First-principles data

At the r²SCAN+rVV10 level, La6RuBi2 in P-62m shows a bismuth 6s occupation number per atom of 1.6, a centre of gravity of the occupied Bi 6s states with respect to the Fermi energy of -10.85 eV, a bismuth 6p occupation number per atom of 3.6 and a centre of gravity of the occupied Bi 6p states with respect to the Fermi energy of -2.50 eV. At the r²SCAN+rVV10 level, Sr5SnS6 in C2/m shows a tin electric field gradient (V_zz) of 0.049 ×10²¹ V/m² and a Sn-site field-gradient asymmetry parameter of 0.62. According to DFT-r2SCAN, Cm2Ti2O5S2 in I4/mmm has a Cm 6d electron count per atom (filled states) of 1.6, a centroid of the occupied Cm 6d PDOS (VBM set to zero) of -3.93 eV, a Cm 5f electron count per atom (filled states) of 7.1, a centroid of the occupied Cm 5f PDOS (VBM set to zero) of -1.80 eV, a titanium 3d occupation number per atom of 2.0 and a centroid of the occupied Ti 3d PDOS (E_VBM = 0) of -4.84 eV. According to DFT-r2SCAN, ordered RuGe0.5Si0.5 in No. 123 has a reflectance at a wavelength of 450 nm of 48 %, a reflectance at a wavelength of 550 nm of 42 %, a reflectance at a wavelength of 633 nm of 41 % and a reflectance at a wavelength of 650 nm of 41 %. According to DFT-r2SCAN, NiRuAl2 in No. 123 has a real permittivity ε′ at 633 nm of -0.43 and an imaginary relative permittivity (2nk) at 633 nm of 23. At the r²SCAN+rVV10 level, PtF6 in No. 62 shows a magnitude of the Pt spin magnetic moment with spin-orbit coupling of 0.51 Bohr magnetons, a magnitude of the F spin magnetic moment with spin-orbit coupling of 0.14 Bohr magnetons and a total m_s (with SOC) of 1.55 μB per formula unit. According to r²SCAN shifted to the HSE06 gap, BaCuPo2O7 in Ama2 has a calculated absorption onset energy minus bandgap of 0.01 eV, a direct absorption edge (α = 10 μm⁻¹) of 2.33 eV, a direct contribution to the absorption coefficient at 589 nm of 4.9 per μm and a η_max of an ideal 0.5 μm thick solar cell (direct transitions only) of 28.7 %. As measured, Mn2Fe3 (alloy, Fm-3m) has a bulk modulus of 123 GPa (293 K, ultrasonic pulse-echo overlap). According to DFT-r2SCAN, Mn2Fe3 in No. 123 has a logarithmic volume derivative of the magnetic moment of 0.69 and a bulk modulus of elasticity of 114 GPa. According to DFT-r2SCAN, Nb4MoSb4 in No. 87 has an elastic modulus c16 of 12.0 GPa. At the DFT-r2SCAN level, Zr2Al3 in No. 43 shows a resistivity–mean free path product along the worst axis of 29.2 ×10⁻¹⁶ Ω m². According to DFT-r2SCAN, CoRu in No. 51 has a highest spin moment in any atom-centred sphere of 1.68 Bohr magnetons. At the DFT-r2SCAN level, ScNiAs in No. 186 shows an enthalpy of formation of -1.06 eV/atom.